DFT results

compound; space group; system; functional; remark; result; experiment
TiMoP; Pmn21, No. 31; -; WC; -; electronic density of states near the Fermi level (within about 0.4 eV) 0.577 states/eV per atom; -
ZrSeTe; R3m; -; PBE+D3(BJ); -; average band velocity magnitude at EF 2.204 10⁵ m/s; -
InGaS3; C2/m; -; r2SCAN meta-GGA; -; directionally averaged hole effective mass (harmonic mean) 0.317 m_e; -
ruthenium (Ru); Fm-3m, No. 225; -; GGA-PBEsol; -; "electronic density of states near the Fermi level (within about 0.2 eV) 1.048 states/eV per atom; average band velocity magnitude at EF 6.951 10⁵ m/s; arithmetic mean of the Voigt and Reuss shear moduli 204.7 GPa; E_Hill 512.2 GPa; second-order elastic constant C11 521.8 GPa; second-order elastic constant C44 271.9 GPa"; Ru (P63/mmc): shear modulus 172 GPa, Young's modulus 414 GPa (static)
CuAuTe; Cmcm; -; GGA-PBEsol; -; E_f 0.15 eV/atom; -
TiZrO4; P-4m2; -; GW (G₀W₀@LDA); -; calculated min. direct gap 3.918 eV; TiZrO4 (alloy, Pbcn): band gap 3.65 eV (diffuse reflectance at room temperature)
CrNbN2; P4/mmm, No. 123; +0.8% uniaxial strain parallel to [001]; GGA-PBE; -; magnetic moment 0.56 μB per atom; -
Mg2Zn2SSe3; P3m1, No. 156; +0.5% (0001) biaxial strain; GGA-PBEsol; -; "lattice parameter a 4.059 Å; cell length c 13.18 Å; density 3.960 g/cm3; nearest-neighbor distance averaged over all atoms 2.442 Å; shortest bond length from Zn to its first coordination sphere 2.325 Å; largest Zn–ligand distance in the first coordination shell 2.473 Å"; -
SnSSe; -; sheet, with the lattice vectors of PtSSe; r2SCAN meta-GGA; without LO-TO splitting; maximum zone-center phonon frequency (no LO-TO splitting) 355 cm-1; -
MnSe; R-3m; at 6 GPa; BLYP; -; largest on-site spin moment 4.069 μB; -
MnFeNi6; P4/mmm, No. 123; -; GGA-PBEsol; -; volume 10.7 Å³/atom; -
bridgmanite (MgSiO3); Pnma; -; mBJ; -; CBM effective mass 0.51 m_e; -
AuSn2; Pbca, No. 61; -0.75% (001) biaxial strain; GGA-PBE; -; "largest Au–ligand distance in the first coordination shell 2.868 Å; perpendicular strain ε⊥ along the (001) normal 0.809 %"; -
WCo; P-6m2, No. 187; with the lattice vectors of WRu; GGA-PBEsol; -; "second-order elastic constant C12 240.5 GPa; second-order elastic constant C13 69.40 GPa; second-order elastic constant C33 285.8 GPa; second-order elastic constant C44 68.91 GPa; largest on-site spin moment 0.808 μB; Poisson's ratio from the Hill-averaged bulk and shear moduli 0.418"; -
TiSiO4; F-43m; started as F-43m; PBE+U; doubtful; CBM effective mass 4.91 m_e; -
SnSi4CGe4; R3m, No. 160; P = 4 GPa; GFN1-xTB (tight binding); -; volume 20.1 Å³/atom; -